First-principles data

1. AlTeF (space group Pbca, no. 61): r2SCAN+rVV10 mean atomic volume 23.9 Å^3/atom
2. RbAu2In3 (space group P-3m1): r²SCAN mean atomic volume 30.1 Å^3/atom
3. silicon carbide (space group Pnnm, no. 58): HSE06 mean atomic volume 10.4 Å^3/atom [experiment: SiC (R3m): volume 10.35 Å³/atom (diffraction)]
4. ZrTi2B4C (space group R-3m): r²SCAN mean atomic volume 9.6 Å^3/atom
5. TlAuGeTe3 (space group I422, no. 97): r²SCAN mean atomic volume 33.4 Å^3/atom
6. HfPd4Al (space group I4/mmm): r²SCAN mean atomic volume 15.2 Å^3/atom
7. Y6Sc7Te14 (space group R-3, no. 148): r²SCAN mean atomic volume 28.1 Å^3/atom
8. Tl2Hg2ZnS4 (space group Ibam): r2SCAN+rVV10 mean atomic volume 24.6 Å^3/atom